Relaxed structures from a DFT study of Fe on Sc's site in Sc2O3 (Ia-3)

They can include metastable forms and reference structures, such as a clean host or a free molecule. Learned potentials proposed many of the starting structures, and made any amorphous part.

A periodic cell (FeO48Sc31, charge -1, atomic moments summing to 3.9 μB), relaxed in r2SCAN:
80
Lattice="0 0 -9.8336 0 9.8336 0 9.8336 0 0" pbc="T T T"
Sc 7.39 7.042 -9.83
O 3.523 1.287 -8.899
O 6.312 3.627 -8.9
O 1.396 6.191 -8.903
O 8.408 8.522 -8.856
O 8.88 1.391 -8.555
O 0.935 3.522 -8.548
O 5.852 6.311 -8.547
O 3.992 8.439 -8.549
O 6.199 0.932 -8.441
O 3.63 3.981 -8.437
O 8.542 5.839 -8.445
O 1.304 8.848 -8.405
Sc 4.916 2.454 -7.731
Sc 0.001 7.395 -7.739
Sc 2.105 4.917 -7.38
Sc 7.026 4.916 -7.384
Sc 2.79 9.826 -7.397
Sc 7.736 9.821 -7.399
Sc 9.83 2.436 -7.05
Sc 4.917 7.38 -7.029
O 1.287 0.934 -6.315
O 8.545 3.977 -6.317
O 3.628 5.856 -6.313
O 6.205 8.895 -6.314
O 3.98 1.396 -6.207
O 5.852 3.523 -6.207
O 0.934 6.31 -6.206
O 8.901 8.433 -6.192
O 8.439 1.288 -5.856
O 1.394 3.627 -5.859
O 6.312 6.203 -5.855
O 3.52 8.544 -5.857
Sc 4.915 0 -4.919
Sc 9.832 0 -4.92
Sc 2.455 2.106 -4.924
Sc 7.38 2.806 -4.921
Sc 4.915 4.917 -4.919
Sc 9.832 4.916 -4.919
Sc 2.45 7.028 -4.917
Sc 7.377 7.727 -4.916
O 6.311 1.289 -3.982
O 3.518 3.63 -3.984
O 8.437 6.206 -3.979
O 1.391 8.546 -3.982
O 0.93 1.399 -3.647
O 8.897 3.522 -3.632
O 3.979 6.311 -3.632
O 5.852 8.438 -3.632
O 3.626 0.939 -3.525
O 6.203 3.977 -3.525
O 1.286 5.855 -3.521
O 8.545 8.898 -3.524
Sc 4.913 2.454 -2.81
Sc 0.002 7.396 -2.787
Sc 2.805 4.918 -2.454
Sc 7.726 4.915 -2.458
Sc 2.096 0.012 -2.439
Sc 7.042 0.007 -2.442
Sc 9.831 2.438 -2.099
Sc 4.914 7.379 -2.108
O 8.527 0.985 -1.433
O 1.289 3.993 -1.394
O 6.2 5.852 -1.401
O 3.632 8.902 -1.396
O 5.84 1.394 -1.29
O 3.979 3.522 -1.292
O 8.895 6.31 -1.29
O 0.951 8.443 -1.283
O 1.425 1.311 -0.983
O 8.434 3.641 -0.935
O 3.519 6.207 -0.937
O 6.308 8.546 -0.94
Fe 0 0 -0.002
Sc 4.916 0 -0.002
Sc 7.395 2.094 -0.005
Sc 2.441 2.792 -0.008
Sc 4.915 4.916 -0.003
Sc 9.832 4.916 -0.002
Sc 2.435 7.739 0

A periodic cell (FeO48Sc31, charge +1, atomic moments summing to 2 μB), relaxed in r2SCAN with forces of up to 0.13 eV/Å left:
80
Lattice="0 0 -9.8336 0 9.8336 0 9.8336 0 0" pbc="T T T"
Sc 7.391 2.08 -9.812
Sc 2.453 2.805 -9.796
O 8.551 8.623 -9.043
O 3.547 1.298 -8.904
O 6.326 3.626 -8.894
O 1.392 6.243 -8.9
O 9.021 1.283 -8.613
O 5.861 6.331 -8.561
O 1.226 9.04 -8.572
O 0.93 3.549 -8.538
O 3.921 8.447 -8.55
O 6.238 0.935 -8.443
O 3.625 3.978 -8.439
O 8.547 5.914 -8.448
Sc 0.02 7.401 -7.768
Sc 4.935 2.471 -7.722
Sc 2.803 0.041 -7.378
Sc 2.109 4.935 -7.367
Sc 7.032 4.933 -7.38
Sc 7.757 9.825 -7.393
Sc 0.03 2.454 -7.035
Sc 4.901 7.378 -7.036
O 1.294 0.933 -6.286
O 8.555 3.974 -6.329
O 3.624 5.863 -6.308
O 8.899 8.444 -6.251
O 6.208 8.894 -6.333
O 3.976 1.399 -6.208
O 5.863 3.531 -6.209
O 0.935 6.331 -6.217
O 8.444 1.288 -5.903
O 1.394 3.623 -5.86
O 6.303 6.209 -5.866
O 3.503 8.558 -5.865
Sc 4.916 0.001 -4.92
Sc 9.832 0 -4.918
Sc 2.465 2.111 -4.897
Sc 7.377 2.801 -4.931
Sc 4.916 4.916 -4.92
Sc 9.833 4.917 -4.919
Sc 2.454 7.03 -4.909
Sc 7.366 7.723 -4.941
O 6.329 1.275 -3.974
O 3.529 3.624 -3.972
O 8.437 6.21 -3.98
O 1.388 8.544 -3.935
O 0.933 1.391 -3.587
O 8.896 3.501 -3.622
O 3.968 6.302 -3.628
O 5.854 8.434 -3.63
O 8.536 8.899 -3.551
O 3.623 0.938 -3.506
O 6.208 3.97 -3.531
O 1.276 5.86 -3.509
Sc 4.932 2.454 -2.804
Sc 9.801 7.38 -2.804
Sc 2.797 4.899 -2.46
Sc 7.724 4.899 -2.471
Sc 7.027 9.793 -2.46
Sc 2.072 0.009 -2.447
Sc 9.81 2.433 -2.07
Sc 4.898 7.362 -2.114
O 1.284 3.918 -1.391
O 6.207 5.854 -1.401
O 3.592 8.898 -1.397
O 8.605 0.792 -1.267
O 5.91 1.387 -1.288
O 3.971 3.503 -1.278
O 8.901 6.285 -1.299
O 0.812 8.548 -1.226
O 8.438 3.59 -0.938
O 3.504 6.206 -0.946
O 6.285 8.536 -0.935
O 1.279 1.209 -0.793
Sc 4.916 -0.001 -0.003
Fe 9.832 0 -0.002
Sc 4.916 4.918 -0.002
Sc 9.832 4.916 -0.003
Sc 7.378 7.027 -0.043
Sc 2.441 7.752 -0.027

A periodic cell (FeO48Sc31, charge +1, atomic moments summing to 3.9 μB), relaxed in r2SCAN with forces of up to 0.13 eV/Å left:
80
Lattice="0 0 -9.8336 0 9.8336 0 9.8336 0 0" pbc="T T T"
Sc 7.395 2.081 -9.81
Sc 2.467 2.812 -9.825
O 3.549 1.3 -8.9
O 6.335 3.615 -8.901
O 1.377 6.262 -8.893
O 8.44 8.538 -8.925
O 9.022 1.28 -8.609
O 1.173 9.068 -8.585
O 0.935 3.541 -8.549
O 5.847 6.32 -8.55
O 3.906 8.446 -8.547
O 6.236 0.935 -8.443
O 3.631 3.988 -8.435
O 8.542 5.86 -8.44
Sc 9.799 7.372 -7.751
Sc 4.932 2.472 -7.729
Sc 2.806 0.051 -7.378
Sc 2.105 4.936 -7.373
Sc 7.022 4.917 -7.372
Sc 7.735 9.796 -7.383
Sc 0.033 2.457 -7.033
Sc 4.894 7.372 -7.027
O 1.294 0.929 -6.302
O 8.554 3.968 -6.325
O 3.617 5.864 -6.306
O 6.2 8.888 -6.322
O 3.976 1.392 -6.217
O 5.858 3.523 -6.207
O 0.93 6.327 -6.212
O 8.896 8.432 -6.213
O 8.448 1.285 -5.906
O 1.397 3.625 -5.863
O 6.304 6.205 -5.863
O 3.497 8.564 -5.867
Sc 4.916 -0.001 -4.92
Sc 2.469 2.117 -4.909
Sc 7.383 2.799 -4.931
Sc 4.917 4.918 -4.92
Sc 9.833 4.916 -4.92
Sc 2.448 7.035 -4.909
Sc 7.362 7.715 -4.928
Sc -0.001 9.832 -4.919
O 6.333 1.271 -3.972
O 3.53 3.628 -3.977
O 8.435 6.207 -3.976
O 1.384 8.547 -3.931
O 0.934 1.401 -3.626
O 8.9 3.508 -3.624
O 3.971 6.31 -3.63
O 5.855 8.442 -3.623
O 3.633 0.945 -3.518
O 6.212 3.967 -3.533
O 1.277 5.865 -3.513
O 8.535 8.905 -3.538
Sc 4.936 2.459 -2.806
Sc 9.796 7.377 -2.807
Sc 2.097 0.041 -2.456
Sc 2.808 4.913 -2.467
Sc 7.722 4.9 -2.465
Sc 7.022 9.781 -2.46
Sc 0.034 2.459 -2.087
Sc 4.902 7.363 -2.112
O 1.287 3.974 -1.396
O 6.197 5.844 -1.402
O 3.596 8.896 -1.398
O 8.659 0.764 -1.255
O 5.928 1.388 -1.29
O 3.984 3.516 -1.287
O 8.898 6.291 -1.291
O 0.81 8.553 -1.231
O 1.391 1.294 -0.914
O 8.456 3.572 -0.948
O 3.499 6.216 -0.938
O 6.282 8.532 -0.936
Sc 4.915 0.001 -0.004
Sc 4.917 4.916 -0.001
Sc 9.831 4.917 0
Sc 7.365 7.017 -0.016
Sc 2.439 7.753 -0.028
Fe 9.832 9.832 -0.003

A periodic cell (FeO48Sc31, charge +3), relaxed in r2SCAN with forces of up to 0.13 eV/Å left:
80
Lattice="0 0 -9.8336 0 9.8336 0 9.8336 0 0" pbc="T T T"
Fe 0.009 0.011 -9.823
Sc 4.923 0.006 -9.828
Sc 7.375 2.1 -9.813
Sc 2.478 2.822 -9.78
Sc 0.005 4.922 -9.828
Sc 4.922 4.923 -9.828
O 8.578 8.649 -9.085
O 3.549 1.301 -8.898
O 6.337 3.626 -8.89
O 1.399 6.26 -8.896
O 9.099 1.272 -8.635
O 5.866 6.333 -8.555
O 1.197 9.097 -8.563
O 0.935 3.552 -8.531
O 3.916 8.449 -8.546
O 6.26 0.936 -8.434
O 3.632 3.986 -8.425
O 8.556 5.932 -8.439
Sc 4.945 2.484 -7.707
Sc 0.022 7.376 -7.733
Sc 2.82 0.05 -7.357
Sc 7.045 4.945 -7.364
Sc 7.745 9.822 -7.364
Sc 2.127 4.949 -7.349
Sc 0.052 2.479 -7.011
Sc 4.903 7.378 -7.035
O 1.301 0.935 -6.284
O 8.566 3.982 -6.319
O 3.631 5.87 -6.297
O 6.221 8.902 -6.327
O 3.984 1.406 -6.203
O 5.866 3.537 -6.203
O 0.941 6.338 -6.207
O 8.908 8.444 -6.248
O 8.448 1.29 -5.92
O 6.308 6.215 -5.856
O 3.514 8.566 -5.854
O 1.408 3.633 -5.849
Sc 0.005 0.006 -4.912
Sc 4.922 0.007 -4.911
Sc 2.483 2.127 -4.889
Sc 7.377 2.801 -4.932
Sc 0.006 4.923 -4.911
Sc 4.922 4.923 -4.91
Sc 2.469 7.046 -4.891
Sc 7.361 7.719 -4.934
O 6.332 1.282 -3.966
O 3.534 3.63 -3.968
O 8.437 6.213 -3.973
O 1.395 8.557 -3.903
O 0.938 1.4 -3.573
O 8.905 3.505 -3.613
O 3.977 6.308 -3.619
O 5.859 8.44 -3.62
O 3.625 0.945 -3.497
O 6.214 3.975 -3.525
O 1.28 5.865 -3.502
O 8.543 8.911 -3.539
Sc 4.94 2.469 -2.787
Sc 9.792 7.366 -2.81
Sc 2.102 0.022 -2.458
Sc 2.801 4.901 -2.457
Sc 7.717 4.896 -2.473
Sc 7.025 9.796 -2.465
Sc 9.822 2.469 -2.087
Sc 4.899 7.361 -2.116
O 1.289 3.913 -1.384
O 6.213 5.858 -1.397
O 3.587 8.91 -1.388
O 8.649 0.754 -1.255
O 5.928 1.397 -1.276
O 3.98 3.514 -1.266
O 8.909 6.293 -1.292
O 0.754 8.578 -1.187
O 8.444 3.587 -0.926
O 3.506 6.221 -0.931
O 6.297 8.543 -0.925
O 1.272 1.196 -0.731
Sc 7.366 7.024 -0.043
Sc 2.47 7.745 -0.01

A periodic cell (FeO48Sc31, charge +3, atomic moments summing to 3.8 μB), relaxed in r2SCAN:
80
Lattice="0 0 -9.8336 0 9.8336 0 9.8336 0 0" pbc="T T T"
Sc 7.377 2.087 -9.819
Sc 2.467 2.809 -9.782
O 8.573 8.631 -9.073
O 3.546 1.296 -8.904
O 6.335 3.624 -8.894
O 1.393 6.25 -8.9
O 9.071 1.255 -8.636
O 5.856 6.333 -8.565
O 3.911 8.443 -8.553
O 1.199 9.069 -8.579
O 0.931 3.549 -8.538
O 6.249 0.933 -8.441
O 3.628 3.982 -8.435
O 8.547 5.921 -8.447
Sc 4.936 2.469 -7.719
Sc 0.016 7.378 -7.749
Sc 2.807 0.05 -7.369
Sc 2.116 4.941 -7.365
Sc 7.041 4.938 -7.378
Sc 7.746 9.814 -7.38
Sc 0.052 2.467 -7.027
Sc 4.895 7.377 -7.044
O 1.296 0.93 -6.289
O 8.561 3.976 -6.335
O 3.626 5.866 -6.306
O 8.898 8.438 -6.252
O 6.208 8.892 -6.338
O 3.98 1.398 -6.208
O 5.862 3.529 -6.209
O 0.938 6.336 -6.21
O 8.443 1.286 -5.926
O 1.399 3.629 -5.856
O 6.305 6.207 -5.867
O 3.5 8.562 -5.862
Sc 4.915 -0.001 -4.919
Sc 9.832 -0.001 -4.92
Sc 2.467 2.116 -4.899
Sc 7.376 2.793 -4.939
Sc 4.915 4.916 -4.918
Sc 9.832 4.918 -4.919
Sc 2.456 7.042 -4.899
Sc 7.365 7.716 -4.941
O 6.331 1.273 -3.977
O 3.525 3.625 -3.972
O 8.432 6.204 -3.98
O 1.388 8.549 -3.915
O 0.934 1.394 -3.585
O 8.895 3.497 -3.628
O 3.969 6.304 -3.63
O 5.853 8.435 -3.631
O 3.623 0.942 -3.5
O 6.205 3.967 -3.532
O 1.271 5.856 -3.503
O 8.536 8.902 -3.549
Sc 4.935 2.457 -2.794
Sc 9.782 7.366 -2.81
Sc 2.086 0.016 -2.458
Sc 2.792 4.895 -2.46
Sc 7.714 4.891 -2.473
Sc 7.024 9.784 -2.47
Sc 9.814 2.456 -2.09
Sc 4.894 7.364 -2.121
O 1.285 3.91 -1.392
O 6.203 5.852 -1.404
O 3.584 8.901 -1.396
O 8.63 0.766 -1.261
O 5.919 1.391 -1.286
O 3.975 3.5 -1.272
O 8.899 6.283 -1.3
O 0.764 8.575 -1.205
O 8.437 3.583 -0.938
O 3.497 6.209 -0.944
O 6.286 8.536 -0.936
O 1.256 1.2 -0.761
Sc 7.365 7.025 -0.055
Fe -0.001 0.001 -0.003
Sc 4.916 -0.001 -0.003
Sc 4.915 4.917 -0.004
Sc 9.832 4.916 -0.003
Sc 2.453 7.746 -0.022

A periodic cell (FeO48Sc31, charge -3, atomic moments summing to 2.2 μB), relaxed in r2SCAN with forces of up to 0.16 eV/Å left:
80
Lattice="0 0 -9.8336 0 9.8336 0 9.8336 0 0" pbc="T T T"
Sc 7.372 7.037 -9.81
Sc 2.434 7.737 -9.83
Sc 2.351 2.74 -9.718
Fe 0.605 0.614 -9.224
O 3.67 1.323 -8.957
O 6.304 3.626 -8.91
O 1.391 6.224 -8.894
O 8.282 8.457 -8.741
O 8.792 1.471 -8.546
O 0.875 3.671 -8.51
O 8.529 5.815 -8.456
O 5.829 6.298 -8.541
O 3.997 8.47 -8.541
O 6.221 0.939 -8.444
O 3.616 3.98 -8.413
O 1.289 8.797 -8.367
Sc 4.941 2.457 -7.744
Sc 9.783 7.403 -7.743
Sc 2.742 0.116 -7.479
Sc 7.736 0.004 -7.401
Sc 2.088 4.941 -7.378
Sc 7.03 4.9 -7.384
Sc 0.114 2.354 -7.093
Sc 4.906 7.405 -7.027
O 8.534 3.991 -6.3
O 3.63 5.861 -6.307
O 6.205 8.905 -6.306
O 1.322 0.876 -6.162
O 3.981 1.422 -6.216
O 5.861 3.527 -6.201
O 0.923 6.304 -6.208
O 8.901 8.437 -6.158
O 1.421 3.616 -5.852
O 6.307 6.208 -5.857
O 8.47 1.291 -5.838
O 3.531 8.537 -5.844
Sc 2.455 2.09 -4.891
Sc 7.406 2.805 -4.926
Sc 4.917 4.917 -4.917
Sc 9.83 4.894 -4.94
Sc 2.449 7.03 -4.935
Sc 7.376 7.725 -4.913
Sc 4.894 9.831 -4.94
Sc 9.82 9.831 -4.878
O 6.297 1.291 -4.005
O 3.527 3.632 -3.971
O 8.429 6.188 -3.995
O 1.377 8.527 -4.02
O 0.938 1.391 -3.611
O 8.905 3.527 -3.628
O 3.976 6.307 -3.625
O 5.838 8.429 -3.647
O 3.627 0.924 -3.529
O 6.21 3.977 -3.527
O 1.292 5.828 -3.537
O 8.532 8.863 -3.5
Sc 4.902 2.449 -2.803
Sc 0.022 7.371 -2.797
Sc 7.038 0.022 -2.463
Sc 7.727 4.922 -2.457
Sc 2.805 4.906 -2.427
Sc 2.09 9.783 -2.433
Sc 0.003 2.433 -2.098
Sc 4.922 7.375 -2.107
O 8.455 1.092 -1.552
O 1.291 3.996 -1.364
O 6.188 5.839 -1.404
O 1.095 8.279 -1.38
O 3.675 8.901 -1.398
O 5.816 1.375 -1.305
O 3.992 3.534 -1.299
O 8.865 6.336 -1.3
O 1.47 1.286 -1.04
O 6.336 8.533 -0.97
O 8.436 3.677 -0.932
O 3.527 6.206 -0.928
Sc 7.402 2.092 -0.051
Sc 4.894 4.894 -0.002
Sc 9.83 4.955 -0.013
Sc 4.954 9.819 -0.004

A periodic cell (FeO48Sc31, charge -2, atomic moments summing to 3.1 μB), relaxed in r2SCAN with forces of up to 0.12 eV/Å left:
80
Lattice="0 0 -9.8336 0 9.8336 0 9.8336 0 0" pbc="T T T"
Sc 7.397 7.042 -9.824
Sc 2.433 7.741 -9.829
O 3.527 1.291 -8.895
O 6.305 3.624 -8.901
O 1.398 6.187 -8.906
O 8.35 8.502 -8.802
O 8.84 1.438 -8.53
O 0.939 3.525 -8.548
O 5.852 6.303 -8.544
O 4.006 8.443 -8.545
O 6.186 0.938 -8.442
O 3.631 3.981 -8.437
O 8.539 5.819 -8.449
O 1.328 8.815 -8.364
Sc 9.821 7.399 -7.752
Sc 4.914 2.456 -7.732
Sc 7.732 0.012 -7.403
Sc 2.097 4.916 -7.384
Sc 7.024 4.905 -7.386
Sc 2.79 9.828 -7.399
Sc 9.826 2.437 -7.049
Sc 4.926 7.383 -7.027
O 1.29 0.936 -6.311
O 8.543 3.976 -6.308
O 3.63 5.854 -6.318
O 6.204 8.898 -6.305
O 3.98 1.399 -6.203
O 5.852 3.519 -6.203
O 0.931 6.304 -6.212
O 8.901 8.441 -6.191
O 1.397 3.631 -5.855
O 6.315 6.203 -5.855
O 3.525 8.544 -5.859
O 8.443 1.293 -5.832
Sc -0.001 -0.001 -4.918
Sc 4.916 0 -4.919
Sc 2.448 2.101 -4.92
Sc 7.385 2.81 -4.908
Sc 4.916 4.917 -4.92
Sc 9.833 4.917 -4.919
Sc 2.447 7.022 -4.931
Sc 7.382 7.733 -4.918
O 6.306 1.289 -3.98
O 3.517 3.63 -3.983
O 8.434 6.202 -3.984
O 1.39 8.539 -4.006
O 0.93 1.393 -3.647
O 8.9 3.528 -3.627
O 3.979 6.314 -3.634
O 5.85 8.434 -3.635
O 3.627 0.936 -3.533
O 6.202 3.978 -3.521
O 1.288 5.858 -3.53
O 8.541 8.898 -3.527
Sc 4.906 2.449 -2.811
Sc 0.004 7.397 -2.791
Sc 2.806 4.926 -2.453
Sc 7.735 4.918 -2.455
Sc 7.04 0.005 -2.439
Sc 2.098 9.822 -2.436
Sc 0.009 2.434 -2.087
Sc 4.918 7.378 -2.105
O 8.503 1.017 -1.473
O 1.292 4.015 -1.389
O 6.2 5.852 -1.402
O 3.644 8.895 -1.398
O 5.826 1.39 -1.292
O 3.98 3.531 -1.294
O 8.892 6.309 -1.291
O 0.991 8.394 -1.309
O 1.48 1.331 -1.036
O 8.433 3.646 -0.932
O 3.526 6.208 -0.938
O 6.305 8.542 -0.943
Sc 4.915 -0.001 -0.003
Sc 7.399 2.092 -0.01
Sc 2.434 2.79 -0.015
Sc 4.917 4.917 -0.002
Sc 9.831 4.917 -0.002
Fe 0 9.833 -0.002

A periodic cell (FeO48Sc31, atomic moments summing to 4.8 μB), relaxed in r2SCAN:
80
Lattice="0 0 -9.8336 0 9.8336 0 9.8336 0 0" pbc="T T T"
Sc 7.395 2.085 -9.826
Sc 2.448 2.798 -9.826
O 3.533 1.292 -8.897
O 6.319 3.623 -8.899
O 1.392 6.22 -8.902
O 8.476 8.568 -8.948
O 8.945 1.355 -8.571
O 5.858 6.318 -8.552
O 0.936 3.533 -8.545
O 3.96 8.442 -8.549
O 1.265 8.947 -8.479
O 6.219 0.933 -8.444
O 3.627 3.977 -8.441
O 8.546 5.874 -8.444
Sc 0.01 7.396 -7.75
Sc 4.925 2.46 -7.728
Sc 2.799 0.01 -7.384
Sc 2.105 4.924 -7.378
Sc 7.029 4.921 -7.383
Sc 7.745 9.823 -7.397
Sc 0.008 2.45 -7.038
Sc 4.91 7.379 -7.031
O 1.29 0.939 -6.302
O 8.549 3.975 -6.319
O 3.624 5.859 -6.311
O 6.208 8.896 -6.323
O 3.976 1.397 -6.207
O 5.859 3.525 -6.209
O 0.935 6.319 -6.212
O 8.898 8.441 -6.223
O 8.442 1.285 -5.876
O 1.395 3.627 -5.859
O 6.308 6.206 -5.862
O 3.515 8.55 -5.861
Sc -0.001 -0.001 -4.918
Sc 4.916 0 -4.919
Sc 2.458 2.107 -4.909
Sc 7.379 2.802 -4.924
Sc 4.916 4.917 -4.92
Sc 9.832 4.917 -4.919
Sc 2.452 7.03 -4.916
Sc 7.372 7.727 -4.928
O 6.317 1.283 -3.977
O 3.525 3.627 -3.976
O 8.436 6.206 -3.98
O 1.391 8.547 -3.962
O 0.933 1.393 -3.616
O 8.895 3.513 -3.627
O 3.973 6.307 -3.629
O 5.854 8.437 -3.631
O 3.624 0.938 -3.516
O 6.207 3.974 -3.527
O 1.283 5.859 -3.519
O 8.541 8.895 -3.537
Sc 4.922 2.453 -2.806
Sc 9.822 7.383 -2.802
Sc 2.8 4.911 -2.457
Sc 7.727 4.909 -2.461
Sc 7.033 9.823 -2.454
Sc 2.084 0.011 -2.442
Sc 9.82 2.437 -2.089
Sc 4.907 7.374 -2.11
O 8.567 0.886 -1.359
O 1.284 3.959 -1.393
O 6.204 5.856 -1.399
O 3.611 8.899 -1.396
O 5.872 1.39 -1.288
O 3.973 3.516 -1.286
O 8.896 6.301 -1.293
O 0.887 8.477 -1.268
O 1.355 1.264 -0.89
O 8.439 3.613 -0.937
O 3.512 6.209 -0.94
O 6.299 8.541 -0.942
Sc 4.915 -0.001 -0.003
Sc 4.917 4.917 -0.002
Sc 9.831 4.916 -0.002
Sc 7.383 7.034 -0.013
Sc 2.438 7.748 -0.012
Fe 9.832 9.833 -0.002

A periodic cell (FeO48Sc31, charge +2, atomic moments summing to 2.9 μB), relaxed in r2SCAN:
80
Lattice="0 0 -9.8336 0 9.8336 0 9.8336 0 0" pbc="T T T"
Sc 7.372 2.086 -9.819
Sc 2.47 2.814 -9.784
O 8.574 8.631 -9.074
O 3.548 1.298 -8.905
O 6.331 3.623 -8.899
O 1.393 6.251 -8.901
O 9.07 1.257 -8.634
O 5.856 6.33 -8.564
O 3.912 8.443 -8.552
O 1.202 9.067 -8.578
O 0.929 3.551 -8.536
O 6.251 0.932 -8.442
O 3.625 3.981 -8.435
O 8.546 5.922 -8.448
Sc 4.94 2.473 -7.719
Sc 0.016 7.373 -7.75
Sc 2.813 0.048 -7.367
Sc 2.117 4.943 -7.361
Sc 7.033 4.937 -7.375
Sc 7.746 9.815 -7.377
Sc 0.049 2.47 -7.022
Sc 4.898 7.374 -7.037
O 1.298 0.929 -6.288
O 8.56 3.977 -6.332
O 3.623 5.866 -6.304
O 8.898 8.438 -6.254
O 6.21 8.896 -6.335
O 3.979 1.398 -6.211
O 5.861 3.532 -6.212
O 0.934 6.333 -6.212
O 8.443 1.286 -5.925
O 1.399 3.626 -5.856
O 6.301 6.21 -5.865
O 3.503 8.56 -5.861
Sc 4.915 0 -4.92
Sc 9.832 0 -4.92
Sc 2.473 2.116 -4.897
Sc 7.372 2.799 -4.938
Sc 4.915 4.917 -4.918
Sc 9.833 4.916 -4.919
Sc 2.459 7.035 -4.9
Sc 7.359 7.716 -4.943
O 6.328 1.273 -3.978
O 3.529 3.624 -3.974
O 8.432 6.207 -3.981
O 1.388 8.548 -3.914
O 0.933 1.394 -3.585
O 8.898 3.499 -3.626
O 3.97 6.301 -3.626
O 5.853 8.435 -3.628
O 8.534 8.903 -3.552
O 3.621 0.937 -3.504
O 6.208 3.967 -3.534
O 1.271 5.855 -3.506
Sc 4.932 2.46 -2.801
Sc 9.783 7.362 -2.816
Sc 2.086 0.017 -2.462
Sc 2.799 4.897 -2.463
Sc 7.714 4.889 -2.477
Sc 7.019 9.785 -2.473
Sc 9.816 2.459 -2.088
Sc 4.891 7.36 -2.12
O 1.285 3.91 -1.391
O 6.206 5.852 -1.403
O 3.581 8.901 -1.395
O 8.629 0.766 -1.261
O 5.919 1.39 -1.288
O 3.975 3.503 -1.274
O 8.901 6.281 -1.302
O 0.761 8.577 -1.205
O 8.438 3.582 -0.937
O 3.5 6.21 -0.939
O 6.284 8.535 -0.934
O 1.258 1.202 -0.764
Sc 7.361 7.019 -0.054
Fe 0 0.001 -0.002
Sc 4.916 0 -0.002
Sc 4.915 4.916 -0.003
Sc 9.832 4.916 -0.002
Sc 2.458 7.747 -0.02

A periodic cell (FeO48Sc31, charge -1, atomic moments summing to 3.9 μB), relaxed in r2SCAN with forces of up to 0.10 eV/Å left:
80
Lattice="0 0 -9.8336 0 9.8336 0 9.8336 0 0" pbc="T T T"
Sc 0.013 0.001 -9.822
Sc 4.889 0.005 -9.805
Sc 4.911 4.92 -9.832
Sc 2.461 7.75 -9.812
O 3.553 1.322 -8.965
O 6.308 3.629 -8.901
O 1.398 6.203 -8.9
O 8.427 8.547 -8.9
O 8.894 1.397 -8.549
O 0.933 3.522 -8.549
O 5.853 6.31 -8.547
O 3.986 8.431 -8.54
O 1.26 8.89 -8.461
O 6.21 0.935 -8.436
O 3.622 3.993 -8.441
O 8.547 5.854 -8.445
Sc 4.887 2.432 -7.731
Sc 0.016 7.392 -7.729
Sc 2.102 4.917 -7.379
Sc 7.022 4.921 -7.379
Sc 7.726 9.83 -7.379
Fe 2.761 9.812 -7.338
Sc 0.011 2.445 -7.03
Sc 4.895 7.397 -7.021
O 1.291 0.926 -6.324
O 8.55 3.981 -6.318
O 3.622 5.842 -6.315
O 6.213 8.899 -6.317
O 4.012 1.432 -6.181
O 5.86 3.533 -6.211
O 0.932 6.306 -6.206
O 8.895 8.435 -6.206
O 8.439 1.287 -5.858
O 1.397 3.624 -5.856
O 6.308 6.208 -5.853
O 3.565 8.507 -5.788
Sc 4.897 0.005 -4.948
Sc 2.474 2.093 -4.941
Sc 7.372 2.808 -4.927
Sc 0.002 4.915 -4.922
Sc 4.914 4.915 -4.924
Sc 2.465 7.029 -4.926
Sc 7.368 7.729 -4.916
Sc 0.015 9.827 -4.936
O 6.318 1.295 -3.976
O 3.519 3.627 -3.986
O 8.436 6.203 -3.983
O 1.391 8.543 -3.978
O 0.934 1.392 -3.638
O 8.895 3.52 -3.633
O 3.982 6.303 -3.626
O 5.857 8.439 -3.628
O 3.626 0.938 -3.517
O 6.204 3.979 -3.527
O 1.284 5.849 -3.521
O 8.545 8.897 -3.525
Sc 4.917 2.453 -2.811
Sc 0.001 7.378 -2.811
Sc 2.107 0.003 -2.461
Sc 7.018 0.002 -2.458
Sc 2.81 4.917 -2.46
Sc 7.721 4.915 -2.463
Sc 9.829 2.453 -2.113
Sc 4.913 7.383 -2.108
O 8.539 0.943 -1.4
O 1.283 3.979 -1.405
O 6.202 5.851 -1.398
O 3.623 8.899 -1.393
O 5.853 1.4 -1.289
O 3.982 3.53 -1.296
O 8.894 6.309 -1.294
O 0.933 8.443 -1.296
O 1.387 1.292 -0.949
O 8.434 3.63 -0.941
O 3.517 6.21 -0.934
O 6.31 8.541 -0.941
Sc 7.366 2.107 -0.002
Sc 2.469 2.8 0
Sc 0.001 4.917 -0.002
Sc 7.371 7.027 -0.001
